At the HSE06@PBE level, a neutral vacant S site (3-fold site) in a sheet of ordered Sb2S1.5Te1.5 (20 atoms/cell) shows a theoretical widest gap near the Fermi level of 0.545 eV and a theoretical gap between filled and empty levels of 0.545 eV.
At the r²SCAN+rVV10 level, a neutral native S interstitial in 1T-titanium disulfide in P-3m1 (27-atom supercell at +1% equibiaxial strain parallel to (0001), Ti-rich growth conditions) (remark: doubtful: it includes the strain energy of another functional's geometry) shows a formation energy of 4.3 eV.
At the r²SCAN+rVV10 level, P replacing Si (site 4 of 8) in SnGe3Si8 in P3m1 (1/24 substitution) (remark: doubtful) shows a net spin moment of the cell of 0.333 μB and a largest spin moment on one atom of 0.012 μB.
At the PBEsol level, neutral antisite Al on the Ti sublattice in Ti2NbMoAl12 in Pmmm (32 atoms/cell) shows a mean outward shift of the defect site's first shell of neighbours of 0.031 Å and a largest shift of a host atom of 0.051 Å.
At the PET-MAD-S 1.6 (machine-learned potential) level, a neutral C interstitial in Pd3Cu in I4/mmm (32-atom supercell, Pd-rich conditions) shows a formation energy of 0.9 eV.
According to PET-OMAD-S (machine-learned potential), barium pernitride in C2/c has a formation energy of -0.7 eV per atom. In the lab, it shows a formation enthalpy of -41 kcal/mol (298 K).
At the PBEsol level, the (100) surface of SnSi2Ge3 in I-4m2 (6.1 Å film, hydrogen-capped) shows a theoretical band gap of 1.0 eV.
At the PBE level, the (110) surface plane of NaCl-type calcium selenide (t_film = 10.5 Å) shows an electron affinity of 2.6 eV. Experimentally, CaSe (Fm-3m) has an electron affinity of 2.32 eV (temperature dependence of conductivity and thermionic emission).